DFT results

When CoO (C2221) is calculated with r²SCAN+U, the theoretical density is 6.42 g/cm^3 and the energy above the lowest-energy combination of other phases is 34 meV/atom. In experiments on CoO (cubic, Fm-3m), the density is 6.43 g/cm³. When sphalerite zinc telluride is calculated with HSEsol, the magnetization M is 0.00 μB per atom. When Cs2NaAu intermetallic (R-3m, #166) is calculated with PBE, the magnetization M is 0.00 μB per atom. We ran r²SCAN+U on Sr2FeSnO6 (I4/m) and found that its mean atomic volume is 12.4 A^3/atom. When the lithium scandium sulfide LiScS2 (I41/amd, #141) is calculated with PBE, the mean atomic volume is 17.9 A^3/atom. When ZrNbTe2I2 (Imm2, #44) is calculated with r²SCAN+rVV10, the ΔEf is -0.86 eV atom⁻¹. When TiV6Os intermetallic (Pm-3, #200) is calculated with r2SCAN, the theoretical density is 8.16 g/cm^3, the E_coh is 5.23 eV atom⁻¹ and the total DOS at the Fermi energy is 1.18 per eV per atom. When potassium iodide (KI) (P63/mmc, #194) is calculated with PBE, the ΔEf is -1.48 eV atom⁻¹. Experiment gives KI (Fm-3m) a formation enthalpy of -1.6979 eV/atom (298 K). We ran r2SCAN on TcP2O7 (P21, #4) and found that its largest atomic magnetic moment is 1.72 μ_B, its saturation magnetization is 0.00 T and its ferromagnetic stabilization energy relative to the lowest competing magnetic order is -12.5 meV per magnetic atom. When PtAuIn3Al intermetallic (P4/nmm, #129) is calculated with r2SCAN, the magnetization M is 0.00 μB per atom. We ran r²SCAN+D4 on GaN2Cl3 (P63mc, #186) and found that its ΔEf is -0.86 eV atom⁻¹. We ran r2SCAN on the scandium zirconium nickel carbide Sc2Zr2NiC5 (Cm, #8) and found that its magnetization M is 0.00 μB per atom. We ran r2SCAN on V3AlB2 (Pmmn) and found that its modulus of rigidity is 155 GPa and its Young modulus is 369 GPa. We ran HSE06 on the thallium zinc fluoride TlZnF3 (Pm-3m, #221) and found that its magnetization M is 0.00 μB per atom. We ran PBE on tungsten diselenide (WSe2) (R3m, #160) and found that its mean atomic volume is 24.6 A^3/atom. In experiments on WSe2 (P63/mmc), the volume is 20.15 Å³/atom (diffraction). We ran r²SCAN+U fit to orders, Monte Carlo on TlFe2OF5 (Immm, #71) and found that its T_N (fit to magnetic configurations) is 434 K.